Simulation summary

When L12 Rh3Hf is calculated with RPBE, the longitudinal speed of sound is 5.21 km/s, the transverse speed of sound is 2.90 km/s and the Debye temperature is 382 K. In experiments on Rh3Hf (Pm-3m), the Debye temperature is 400 K (Cu3Au type, calorimetric, annealed 3 h at 1700 °C, low-temperature specific heat).
We ran vdW-DF-cx on Ba2NiWO6 (Fm-3m) and found that its longitudinal speed of sound is 5.57 km/s, its transverse speed of sound is 3.10 km/s and its Debye temperature is 436 K.
We ran BLYP on Ba4Au3Ge20 (Pm-3n) and found that its longitudinal speed of sound is 3.26 km/s, its transverse speed of sound is 1.59 km/s and its Debye temperature is 178 K. Experimentally, it has a Debye temperature of 235 K (type-I clathrate, diffraction, single-crystal XRD ADPs).
When La2S3 (Pnma) is calculated with DFT-PBEsol, the longitudinal speed of sound is 4.97 km/s, the transverse speed of sound is 2.70 km/s and the Debye temperature is 309 K. When it is measured, the Debye temperature is 317 K (α).
When chalcopyrite ZnSnAs2 (I-42d) is calculated with rVV10, the longitudinal speed of sound is 4.17 km/s, the transverse speed of sound is 2.35 km/s and the Debye temperature is 258 K. Measurements on it find a transverse speed of sound of 2.49 km/s and a Debye temperature of 271 K (chalcopyrite, calorimetric, 0 K value, low-temperature specific heat).
We ran vdW-DF3-opt2 on ferroelectric lithium tantalate (R3c, rhombohedral) and found that its longitudinal speed of sound is 5.83 km/s, its transverse speed of sound is 3.48 km/s and its Debye temperature is 522 K. Measurements on LiTaO3 (R3c) find a longitudinal speed of sound of 6.19 km/s (acoustic velocity for backward Brillouin scattering), a transverse speed of sound of 3.514 km/s (trigonal, 298 K, Hill average of single-crystal elastic constants) and a Debye temperature of 527.6 K (trigonal, 298 K, from elastic constants, Hill average of single-crystal elastic constants).
When hcp scandium (P6_3/mmc, hexagonal) is calculated with AM05, the longitudinal speed of sound is 5.70 km/s, the transverse speed of sound is 3.30 km/s and the Debye temperature is 379 K. As measured, it has a longitudinal speed of sound of 5.57 km/s, a transverse speed of sound of 3.07 km/s (polycrystal, transducer transit time) and a Debye temperature of 360 K (calorimetric, low-temperature limit).
We ran revPBE on rock salt samarium monosulfide (Fm-3m, cubic) (4f in valence) and found that its longitudinal speed of sound is 4.08 km/s, its transverse speed of sound is 2.52 km/s and its Debye temperature is 278 K. Measurements on it find a longitudinal speed of sound of 4171 m/s (NaCl type, polycrystal), a transverse speed of sound of 2533 m/s (NaCl type, polycrystal) and a Debye temperature of 269 K (NaCl type, calorimetric).
We ran MS2 on rock-salt VO (Fm-3m) and found that its longitudinal speed of sound is 7.39 km/s, its transverse speed of sound is 4.08 km/s and its Debye temperature is 601 K. In experiments on it, the Debye temperature is 614 K.
When A15 V3Ir (Pm-3n) is calculated with r²SCAN+D3, the longitudinal speed of sound is 6.46 km/s, the transverse speed of sound is 3.59 km/s and the Debye temperature is 501 K. In the lab, it shows a Debye temperature of 460 K (A15).
We ran rVV10 on matlockite-type barium fluorochloride and found that its longitudinal speed of sound is 4.10 km/s, its transverse speed of sound is 2.13 km/s and its Debye temperature is 248 K.
We ran rev-vdW-DF2 on hexagonal rhenium diboride and found that its longitudinal speed of sound is 7.49 km/s, its transverse speed of sound is 4.66 km/s and its Debye temperature is 727 K. In experiments on ReB2 (P63/mmc), the Debye temperature is 738 K (polycrystal, 300 K, from elastic constants, resonant ultrasound spectroscopy).
When V2CAs (P63/mmc) is calculated with revPBE, the longitudinal speed of sound is 7.24 km/s, the transverse speed of sound is 4.13 km/s and the Debye temperature is 591 K. As measured, it has a Debye temperature of 444 K (211 MAX phase, calorimetric).
When PrNi5 (P6/mmm) is calculated with DFT-PBE, the longitudinal speed of sound is 5.16 km/s, the transverse speed of sound is 2.73 km/s and the Debye temperature is 373 K. As measured, it has a Debye temperature of 230 K (hexagonal).
We ran LAK on B6P (R-3m) and found that its longitudinal speed of sound is 13.8 km/s, its transverse speed of sound is 9.07 km/s and its Debye temperature is 1430 K. In experiments on it, the Debye temperature is 1160 K (boron carbide type, from elastic constants, sound velocities).
When fcc platinum is calculated with vdW-DF3-opt2, the longitudinal speed of sound is 4.02 km/s, the transverse speed of sound is 1.62 km/s and the Debye temperature is 220 K. In experiments on it, the longitudinal speed of sound is 3.96 km/s (polycrystal, 293 K), the transverse speed of sound is 1681 m/s (polycrystal, 293 K) and the Debye temperature is 240 K (compiled low-temperature limit).
When herzenbergite (tin monosulfide) is calculated with DFT-r2SCAN, the longitudinal speed of sound is 3.17 km/s, the transverse speed of sound is 1.92 km/s and the Debye temperature is 209 K. Experiment gives it a longitudinal speed of sound of 3715 m/s (ultrasonic pulse echo), a transverse speed of sound of 1701 m/s (ultrasonic pulse echo) and a Debye temperature of 270 K (orthorhombic, 80 K).
We ran revPBE+D3 on chalcopyrite cadmium tin phosphide and found that its longitudinal speed of sound is 4.56 km/s, its transverse speed of sound is 2.38 km/s and its Debye temperature is 268 K. As measured, CdSnP2 (I-42d) has a Debye temperature of 264 K (chalcopyrite).
We ran MS2 on alunite (KAl3S2O14H6) and found that its longitudinal speed of sound is 6.75 km/s, its transverse speed of sound is 4.24 km/s and its Debye temperature is 641 K.
When hcp rhenium (P6_3/mmc, hexagonal) is calculated with BEEF-vdW, the longitudinal speed of sound is 5.34 km/s, the transverse speed of sound is 2.90 km/s and the Debye temperature is 391 K. In experiments on it, the longitudinal speed of sound is 5360 m/s, or 5.36 km/s (hcp, 293 K), the transverse speed of sound is 2.89 km/s (ultrasonic) and the Debye temperature is 430 K (hcp).
When periclase (magnesium oxide) is calculated with PBE+D3, the longitudinal speed of sound is 9.61 km/s, the transverse speed of sound is 6.00 km/s and the Debye temperature is 933 K. In experiments on it, the longitudinal speed of sound is 9.696 km/s (rock salt, 293 K, Hill average of single-crystal constants, resonance), the transverse speed of sound is 6.04 km/s (rock salt, 293 K, Hill average of single-crystal constants, resonance) and the Debye temperature is 936 K (298 K, from elastic constants).
When alpha-Bi2O3 (P21/c) is calculated with rev-vdW-DF2, the longitudinal speed of sound is 3.37 km/s, the transverse speed of sound is 1.85 km/s and the Debye temperature is 237 K. In the lab, it shows a Debye temperature of 316 K (α).
When A15 IrCr3 is calculated with DFT-r2SCAN, the longitudinal speed of sound is 5.34 km/s, the transverse speed of sound is 3.12 km/s and the Debye temperature is 436 K. Experiment gives it a Debye temperature of 449 K (calorimetric, specific heat).
We ran DFT (LDA) on 1T-hafnium ditelluride and found that its longitudinal speed of sound is 2.81 km/s, its transverse speed of sound is 1.72 km/s and its Debye temperature is 184 K.
When hexagonal indium nitride is calculated with LAK, the longitudinal speed of sound is 5.73 km/s, the transverse speed of sound is 3.09 km/s and the Debye temperature is 405 K. Measurements on it find a Debye temperature of 660 K (calorimetric, fit over narrow temperature range, heat capacity Debye fit).
We ran MS2 on Nb2CAs MAX phase (P6_3/mmc, hexagonal) and found that its longitudinal speed of sound is 7.01 km/s, its transverse speed of sound is 4.03 km/s and its Debye temperature is 548 K. In the lab, Nb2CAs (P63/mmc) shows a Debye temperature of 520 K (211 MAX phase, calorimetric).
When zinc blende mercury selenide is calculated with DFT (LDA), the longitudinal speed of sound is 3.06 km/s, the transverse speed of sound is 1.34 km/s and the Debye temperature is 146 K. Experiment gives it a Debye temperature of 152 K (zinc blende, from elastic constants).
When CdSiP2 (I-42d) is calculated with revPBE+D3, the longitudinal speed of sound is 5.77 km/s, the transverse speed of sound is 3.05 km/s and the Debye temperature is 368 K. Experimentally, it has a Debye temperature of 282 K (chalcopyrite).
When sperrylite (platinum diarsenide) is calculated with vdW-DF2, the longitudinal speed of sound is 4.35 km/s, the transverse speed of sound is 2.57 km/s and the Debye temperature is 306 K. Measurements on it find a Debye temperature of 325 K (approximate).
We ran rVV10 on Er3Al5O12 garnet and found that its longitudinal speed of sound is 7.15 km/s, its transverse speed of sound is 4.13 km/s and its Debye temperature is 613 K. Experiment gives it a Debye temperature of 630 K.
When tetragonal Cu3Ba2O4Cl2 (I4/mmm, tetragonal) is calculated with r²SCAN+rVV10, the longitudinal speed of sound is 4.44 km/s, the transverse speed of sound is 2.36 km/s and the Debye temperature is 270 K.
When cubic Fe4CaSb12 (Im-3, cubic) is calculated with revPBE+D3, the longitudinal speed of sound is 4.65 km/s, the transverse speed of sound is 2.63 km/s and the Debye temperature is 309 K.